Computed values

Compound  Space group  Case  Method  Remark  Result  experiment
In2 P1 Sb1  P3m1  -  r2SCAN  without LO-TO splitting  highest zone-center phonon 313 cm-1  -
wurtzite beryllium oxide  -  +3.6% shear strain between [11-20] and [0001]  LDA  -  calculated smallest direct gap 7.544 eV  unstrained BeO (wurtzite, P63mc): band gap = 10.6 eV
As1 Cu1 Mn1  P4/nmm  -1% biaxial strain in the (001) plane  HSE06  not the ground state; doubtful: it relaxed to a cell whose proportions differ from the given one's by over 8%  calculated band gap 0.00 eV  -
Cs1 Ir1 Se2  R3m  -  PBEsol  -  elastic Debye temperature 233.3 K  -
zirconia (ZrO₂)  Pca2₁  -1% biaxial strain in the (010) plane  r2SCAN  -  energy relative to the unstrained cell 2.820 meV/atom; mean in-plane stress, positive in tension -4.002 GPa  -
Be1 Hg1 Mn1 Te3  Imm2  -  MACE-MPA-0 (machine-learned potential)  not the ground state  volume 30.5 Å³/atom  -
Mo2 Pt1 Rh1  Pmmm  -  HSE06  -  lowest optical phonon at the zone centre (negative if imaginary) 116.0 cm⁻¹  -
Cl2 Hg1 Mn1  C2/m  +0.8% biaxial strain in the (010) plane  r2SCAN  -  magnetic moment 0.00 μB/atom  -
Pb4 S4 Se1 Zn1  R3m  -  DD-RSH-CAM+SOC  -  calculated band gap 0.70 eV  -
PtSSe  C2/m  -1.2% biaxial strain in the (100) plane  r²SCAN+D3(BJ)  -  longest distance from Se to its first shell of neighbours 2.501 Å; strain normal to the (100) plane 1.057 %  -
vulcanite copper monotelluride  Pmmn  +1.5% biaxial strain in the (001) plane  HSE06+D3(BJ)  -  calculated band gap 0.00 eV  -
ScInAl2N4  P-4m2  -1.2% biaxial strain in the (100) plane  HSE06  -  calculated band gap 3.10 eV  -